Computed values

Mg2SSe (#166), -1% (0001) biaxial strain by RS-DDH → calculated lowest direct bandgap 3.921 eV
TeO2 (#5) by HSE12 → calculated lowest direct bandgap 4.243 eV; vs lab value: TeO2 (alpha-TeO2 (paratellurite), P41212): smallest direct gap 3.79 eV (powder, diffuse reflectance spectroscopy)
CrSn4 (#229) by HISS → average volume per atom 25.9 Å3/atom
V8NiPd2Pt (#12) by HSE → average volume per atom 13.2 Å3/atom
Mg4CdO5 (#87) by r²SCAN (remark: doubtful) → hole effective mass (harmonic mean over directions) 1.583 m_0
CaAuZn2 (#160) by MS0 → average volume per atom 21.2 Å3/atom
Ga3PSb2 (#44) by DFT-LDA → average volume per atom 24.8 Å3/atom
CsRb3Mg4Bi4 (#107) by GGA-PBEsol → hole effective mass (harmonic mean over directions) 0.393 m_0, polycrystalline shear modulus in the Voigt-Reuss-Hill approximation 11.68 GPa, Young's modulus (Voigt–Reuss–Hill average) 29.04 GPa, frequency of the highest optical mode at Γ in the computed cell 240.4 cm^-1, alloy formation enthalpy from the P4/nmm parent compounds CsMgBi and RbMgBi 1.708 meV/atom, Hill-averaged Poisson ratio 0.243
PtNi2Si (I4/mcm) by r²SCAN → D(E) averaged from about 0.4 eV below to about 0.4 eV above EF 0.514 states/eV per atom
Hf4ZrS9Te (#156) by HSE06+D3(BJ) → lowest q = 0 optical phonon frequency ν_opt (minus sign if imaginary) 16.02 cm^-1
SrCaHgF6 (#44) by HSE → calculated Eg 5.06 eV
Rb3YCl6 (#148), with the lattice vectors of Rb3YBr6 by HSE03 → lowest q = 0 optical phonon frequency ν_opt (minus sign if imaginary) 36.32 cm^-1
Cs3FBr2 (#164) by HSE → calculated Eg 5.55 eV
Ta2Nb2CN (#156), ε_biax = +2% in the (0001) plane, all other strains zero by optB86b-vdW → D(E) averaged from about 0.2 eV below to about 0.2 eV above EF 0.405 states/eV per atom, strain energy Es 18.46 meV/atom, ⟨σ∥⟩ (tension positive) 10.63 GPa
CsNaHgSe2 (#119) by vdW-DF-C09 → average electron effective mass 0.12 m_0
SrMg2H6 (P-31m), -1.5% biaxial strain in the (11-20) plane by DFT-LDA → strain energy Es 1.119 meV/atom, ⟨σ∥⟩ (tension positive) -0.987 GPa
Bi4S3O4 (#38) by r²SCAN (remark: without LO-TO splitting) → top zone-centre optical mode 452 cm^-1
Ir2RhP3I5Cl (Cm) by DFT-LDA → alloy formation enthalpy from the P31m parent compounds Rh3P3I5Cl and Ir3P3I5Cl -2.139 meV/atom
ZrPtGe (F-43m), at 3 GPa by r²SCAN → calculated Eg 1.39 eV
CoPS (Pmn21) by PET-OMat-S (machine-learned potential) → polycrystalline shear modulus in the Voigt-Reuss-Hill approximation 104.2 GPa, Young's modulus (Voigt–Reuss–Hill average) 252.2 GPa, Hill-averaged Poisson ratio 0.210, polycrystalline longitudinal elastic wave velocity vl 7.558 km s⁻¹, vt (polycrystal) 4.581 km s⁻¹, Debye temperature derived from elastic moduli 631.6 K
Ti2NbZn (#225) by r²SCAN → resistivity ρ at 300 K 53.2 μΩ cm
stannite Cu2CdSnSe4 (#121), -1.2% (100) biaxial strain by GGA-PBEsol → strain energy Es 1.289 meV/atom, ⟨σ∥⟩ (tension positive) -0.729 GPa
BiSI (#11), with the lattice vectors of BiSBr by rVV10 (remark: without LO-TO splitting) → top zone-centre optical mode 254 cm^-1; vs lab value: BiSI (orthorhombic paraelectric, Pnma): highest zone-centre phonon 285 cm⁻¹ (film, Raman)
CaCdO2 (#123) by DFT-LDA (remark: without LO-TO splitting) → top zone-centre optical mode 419 cm^-1
AlP (#36) by PET-OMAD-S (machine-learned potential) → bulk modulus 82 GPa; vs lab value: AlP (F-43m): bulk modulus 95 GPa
Co2Fe (#15) by BLYP → D(E) averaged from about 0.2 eV below to about 0.2 eV above EF 1.124 states/eV per atom, spin polarization near EF -47.19 %, maximum site-projected spin moment 2.464 μB
Na2CdGeSe4 (I-42m) by r²SCAN → average electron effective mass 0.41 m_0
LiCaRuGa3 (#160) by r²SCAN → D(E) averaged from about 0.4 eV below to about 0.4 eV above EF 0.482 states/eV per atom, frequency of the highest optical mode at Γ in the computed cell 347.8 cm^-1, alloy formation enthalpy from the R-3m parent compounds Ca2RuGa3 and Li2RuGa3 0.275 meV/atom
MgLu3O (#221) by LDA+U+SOC → calculated Eg 0.00 eV
CaC2-III (#12) by r²SCAN → length of lattice vector a 7.169 Å, lattice parameter b 3.824 Å, c-axis length 7.395 Å, theoretical density 2.197 g/cm3, average nearest-neighbour interatomic distance 1.688 Å, ∠(a, c) of the conventional cell 107.0 degrees; vs lab value: a = 7.226, b = 3.853, c = 7.376 Å (X-ray powder diffraction refinement, on the paper's own axes), density 2.17 g/cm³ (III, X-ray density)
Zr2VCN2 (#8) by DFT-LDA → D(E) averaged from about 0.2 eV below to about 0.2 eV above EF 0.761 states/eV per atom
Mg2AgAlS4 (#121) by PET-OMAD-S (machine-learned potential) → C44 26.33 GPa, Hill-averaged Poisson ratio 0.356, polycrystalline longitudinal elastic wave velocity vl 5.454 km s⁻¹, vt (polycrystal) 2.582 km s⁻¹, Debye temperature derived from elastic moduli 310.5 K